A two-dimensional structure of Sn3Se4S2 in P-1 (1L) was studied in SevenNet-0+D3(BJ) (machine-learned potential), where its cleavage energy Ecl equals 0.31 J/m^2.

Neutral V_N (next to 2 Ga and 4 Sc) in Sc4GaAl3N8 in Pm (32 atoms/cell) was studied in r2SCAN (remark: doubtful: the moment doesn't fit the electron count, so bands are partly filled on this k-mesh), where its total spin moment per cell equals 0.720 Bohr magnetons and its largest on-site spin moment equals 0.096 Bohr magnetons.

Na2Li4InSb in R-3m was studied in PBEsol, where its electronic density of states near the Fermi level (within about 0.2 eV) equals 0.330 states/eV per atom.

The (1 1 0) surface plane of Ni3In2Bi2 in C2/m (t_film = 11.9 Å) was studied in r2SCAN (remark: doubtful: it includes the strain energy of another functional's geometry), where its γ_surf equals 0.94 J/m^2.

Within PBE, the (10-10) surface plane of HfN in P63/mmc (t_film = 8.2 Å) is found to have a work function φ of 3.78 eV. When HfN (Fm-3m) is measured, the work function is 3.7 eV.

Within PBE, the (1 1 0) surface plane of rocksalt TiN in Fm-3m (t_film = 4.5 Å) (remark: doubtful: it includes the strain energy of another functional's geometry) is found to have a γ_surf of 2.79 J/m^2.

Neutral F_i in Hf2SSeTe2 in P3m1 (24 atoms/cell) was studied in PBE+D3(BJ), where its maximum host-atom displacement Δr_max equals 0.405 Å.

ZrZn in Pmma was studied in PBEsol, where its cell volume per atom equals 17.9 Å^3/atom. Measurements on ZrZn (Pm-3m) find a volume of 18.56 Å³/atom (diffraction).

The (11-20) surface plane of CoPtSi4 in R-3m (t_film = 5.8 Å) was studied in LDA (remark: doubtful: it includes the strain energy of another functional's geometry), where its γ_surf equals 1.69 J/m^2.

I substituting for Se (next to 3 Hf) in TaHfSe4 in P-6m2 (1 in 16) was studied in PBE+D3(BJ), where its cell parameter a equals 3.531 Å, its unit cell dimension c equals 12.86 Å, its average bond length at the dopant site (3 nearest neighbors) equals 2.923 Å and its lattice volume change on a per-atom basis equals 1.868 %.

Within HSEsol, Rb3KH2F2 in I4/mmm is found to have a calculated largest gap near EF of 4.389 eV and a calculated HOMO-LUMO gap of 4.389 eV.

N_O (site 1 of 5) in TaNbO5 in Pmc21 (doped with 10% nitrogen) was studied in PBEsol, where its total spin moment per cell equals 1 Bohr magnetons and its largest on-site spin moment equals 0.727 Bohr magnetons.

Within LDA, ordered Cd0.5Zn0.5Se in P3m1 is found to have a cell volume per atom of 24.6 Å^3/atom.

The (010) surface of brookite TiO2 in Pbca (13.8 Å film) was studied in r2SCAN, where its E_vac − E_CBM equals 5.42 eV. When TiO2 (phase not stated) is measured, the electron affinity is 4.1 eV (from conduction band minimum versus vacuum).

Neutral V_N (site 1 of 8) in ordered In0.25Al0.75N in P3m1 (pure-element reservoirs, 48-atom supercell) was studied in PBEsol, where its E_form equals 4.57 eV.

Within PBEsol, Al_Si (site 1 of 2) in TaTi3Si4 in Pmmm (1-in-16 replacement) is found to have a cell parameter a of 3.587 Å, a cell parameter along the b axis of 4.265 Å, a unit cell dimension c of 7.594 Å, an average bond length at the dopant site (12 nearest neighbors) of 2.750 Å and a lattice volume change on a per-atom basis of 0.327 %.

The (11-20) surface plane of Ga2NP in P3m1 (t_film = 3.5 Å) was studied in PBEsol, where its E_vac − E_CBM equals 3.25 eV.

Within PBE, the (1 1 0) surface plane of B2 CoAl (t_film = 12.0 Å) is found to have a work function φ of 5.02 eV.

Within PBE, the (0 1 0) surface plane of ZrTiNbN3 in Imm2 (t_film = 4.4 Å) is found to have an electronic density of states near the Fermi level (within about 0.2 eV) of 0.511 states/eV per atom.

Within BLYP, neutral V_Ga in SrGa2 in P6/mmm (24-atom supercell, Ga-rich conditions) (remark: doubtful: it includes the strain energy of another functional's geometry) is found to have an E_form of 1.21 eV.

face-centered cubic Zn was studied in PBEsol, where its electronic density of states near the Fermi level (within about 0.2 eV) equals 0.314 states/eV per atom.

The (11-20) surface plane of SnGeSeTe in R3m (t_film = 8.4 Å) was studied in HSE06@PBE, where its VBM depth below vacuum equals 4.80 eV.

Within PBEsol, the (001) surface of FeB in Cmcm (10.3 Å film) is found to have an electronic density of states near the Fermi level (within about 0.2 eV) of 0.761 states/eV per atom, a spin polarisation near the Fermi level of -52.39 % and a largest on-site spin moment of 1.725 Bohr magnetons.

Within MACE-MPA-0 (machine-learned potential), the (11-20) surface of MgCdZn2O4 in P3m1 (5.0 Å film) is found to have a γ_surf of 0.91 J/m^2.

The (11-20) surface plane of MgHg2S3 in P3m1 (t_film = 8.2 Å) was studied in WC (remark: doubtful: it includes the strain energy of another functional's geometry), where its γ_surf equals 0.34 J/m^2.

The (001) surface of AlN in Fm-3m (10.1 Å film) was studied in PBEsol, where its calculated lowest direct band-gap energy E_dir equals 3.422 eV. As measured, AlN (F-43m) has a smallest direct gap of 5.93 eV (film, spectroscopic ellipsometry).

A (111)-oriented film of Fe3Ni (t ≈ 8 Å, outermost Fe atoms replaced with Mo) was studied in PBEsol, where its electronic density of states near the Fermi level (within about 0.2 eV) equals 1.122 states/eV per atom, its spin polarisation near the Fermi level equals -2.86 % and its largest on-site spin moment equals 1.488 Bohr magnetons.

The (1 1 0) surface plane of 3C-SiC (15.4 Å thick hydrogen-passivated film) was studied in PBE0@PBE, where its E_vac − E_CBM equals 2.81 eV.

The (1 0 0) surface plane of ordered Mg0.2Zn0.8S in Imm2 (t_film = 3.8 Å) was studied in LDA, where its VBM depth below vacuum equals 6.50 eV.

The (11-20) surface plane of CsRbTiF6 in P3m1 (t_film = 6.0 Å) was studied in HSE06, where its calculated lowest direct band-gap energy E_dir equals 7.167 eV.

Within PBE, LaZn3Pb2 in P6/mmm (remark: doubtful) is found to have an electronic density of states near the Fermi level (within about 0.4 eV) of 0.490 states/eV per atom.

Within r2SCAN, the (1 1 0) surface plane of cubic BAs (t_film = 8.4 Å) is found to have an E_vac − E_CBM of 4.71 eV.